Simulation summary

compound, space group, case, expt., theory, remark, result
Zr4CN3, "Pm-3m, no. 221", "lead substituting for zirconium (PbZr) (next to 2 C and 4 N), 12.5% Pb", -, DFT (PBEsol), -, mean density of states in a window of roughly ±0.4 eV centred on E_F 0.317 states/eV per atom
In4N3P, "P-43m, no. 215", "neutral indium self-interstitial (In_{i}), 32-atom cell, from the pure elements", -, DFT (r2SCAN), -, formation energy 2.41 eV
BN, P-6m2, "sheet, 1 layer", "BN (P-6m2): optical gap 5.83 eV (film, 1 layer, UV-vis absorption)", rev-vdW-DF2, -, theoretical bandgap energy 4.29 eV
Mo4S5Se3, "Pm, no. 6", -, -, DFT-LDA, -, theoretical widest gap in the density of states around E_F 0.635 eV; theoretical gap between the highest occupied and lowest unoccupied levels 0.635 eV
GeSi7, "C2/m, no. 12", "neutral germanium-on-silicon antisite (GeSi) (site 1 of 7), 32-atom cell, Ge-rich", -, PET-OMat-S (machine-learned potential), -, formation energy 0.06 eV
B3N2P, "P3m1, no. 156", "(11-20) surface, 6.9 Å film", -, DFT (r2SCAN), -, VBM depth below vacuum 4.98 eV
Ni3ZnPt2, C2/m, -, -, PET-OMat-S (machine-learned potential), -, θ_D from the mean sound velocity 320.9 K
Al4Te2SeS, "P3m1, no. 156", "zinc substituting for aluminum (ZnAl) (site 2 of 4), 1 in 16", -, PBE+D3(BJ), -, substitutional energy 0.70 eV
InS, "P-6m2, no. 187", "ultrathin sheet, 1 layer", -, PBE+D3(BJ), -, E_vac − E_CBM 4.50 eV
WMoTe4, "Pmn21, no. 31", "ultrathin sheet, 1 layer", -, PBE+D3(BJ), -, formation energy per atom -0.04 eV/atom
TiMoS4, "Cm, no. 8", "ultrathin sheet, 1 layer", -, DFT (PBEsol), -, theoretical bandgap energy 0.00 eV
CaN2, "I4/mmm, no. 139", "(100) surface, 7.1 Å film", -, r²SCAN+D4, -, theoretical bandgap energy 0.00 eV
TiSi4C5, "R3m, no. 160", "antimony substituting for silicon (SbSi) (site 2 of 4), 1 in 16", -, DFT (r2SCAN), -, "cell length a 3.136 Å; unit-cell edge length c 39.19 Å; ⟨d_NN⟩ (dopant site, 4-fold coordination) 2.073 Å; relative variation of the volume per atom 2.379 %"
WSeTe, "P-3m1, no. 164", "ultrathin sheet, 4 layers", -, PBE+rVV10L, -, E_vac − E_CBM 3.52 eV
MgNiO2, "R-3m, no. 166", -, -, DFT (PBE), -, highest spin moment of any atom 1.559 μB
CoCuGa3, "P3m1, no. 156", "zinc substituting for cobalt (ZnCo), 1 in 6", -, PET-OMat-S (machine-learned potential), -, substitutional energy 1.14 eV
GaAlSb2, "R3m, no. 160", "germanium substituting for antimony (GeSb) (next to 1 Al and 3 Ga), 1 in 32", -, DFT (PBE), -, "cell length a 4.387 Å; unit-cell edge length c 21.50 Å; ⟨d_NN⟩ (dopant site, 4-fold coordination) 2.503 Å; relative variation of the volume per atom -0.698 %"
Ga2SeS, -, ultrathin sheet, -, AM05, -, VBM depth below vacuum 5.37 eV
ScInAlN3, "P3m1, no. 156", "neutral indium-on-aluminum antisite (InAl), 24-atom cell, from the pure elements", -, DFT-LDA, -, formation energy 3.31 eV
IrNi7Ge2Si6, "Pm, no. 6", "neutral silicon-on-germanium antisite (SiGe) (next to 1 Ir, 5 Ni and 2 Si), 32-atom cell", -, DFT (r2SCAN), -, mean density of states in a window of roughly ±0.4 eV centred on E_F 0.276 states/eV per atom
SnGe4SiN8, "C2/m, no. 12", "neutral silicon-on-germanium antisite (SiGe) (4-fold site), 28-atom cell, from the pure elements", -, SevenNet-l3i5 (machine-learned potential), -, formation energy -1.54 eV
ScIn3N4, Pm-3m, "C substituting for N (next to 4 In and 2 Sc), 25% C", -, BLYP, -, theoretical gap between the highest occupied and lowest unoccupied levels 0.000 eV
Na2TaNbO6, "R3, no. 146", -, -, DFT-LDA, doubtful: it includes the strain energy of another functional's geometry, formation energy per atom -2.87 eV/atom
rock-salt YN, -, "(001) surface, 12.3 Å film", -, PW91, doubtful: it includes the strain energy of another functional's geometry, surface energy γ 0.99 J/m²
HfSiC2, "P3m1, no. 156", -, -, DFT (PBEsol), without LO-TO splitting, highest Γ-point phonon frequency 782 cm^-1
CuCrS2, "R3m, no. 160", "neutral sulfur-on-copper antisite (SCu), under +3% of biaxial strain in the (0001) plane, 28-atom cell, from the pure elements", -, DFT-LDA, -, formation energy 0.63 eV
orthorhombic GeS, "Pnma, no. 62", "ultrathin sheet, 2 layers", "GeS (Pnma): band gap 1.6 eV (nanostructure, 60 layers, absorption edge)", PBE0@PBE, -, theoretical bandgap energy 2.79 eV
Sc4InN5, "I4/mmm, no. 139", "(110) surface, 6.8 Å film", -, PET-OMat-S+D3(BJ) (machine-learned potential), -, surface energy γ 1.53 J/m²
Ba2SnPbZr4O12, "Amm2, no. 38", -, -, DFT (PBEsol), doubtful: the cell and its end members may not have kept one structure, alloy formation enthalpy from the Pmm2 parent compounds BaPbZr2O6 and BaSnZr2O6 -4.119 meV/atom
rhombohedral Sb, R-3m, "(0001) surface, 7.4 Å film", -, PET-MAD-S 1.6 (machine-learned potential), -, surface energy γ 0.18 J/m²
ScInN2, R-3m, "(11-20) surface, 9.8 Å film", -, DFT (PBEsol), -, mean nearest-neighbour distance 2.155 Å; z_max − z_min of the slab's atomic positions 8.043 Å; separation of the closest pair of atoms 2.066 Å
Pb2CGe, P63mc, "(10-10) surface, 7.1 Å film", -, DFT (PBEsol), -, vacuum work function 4.23 eV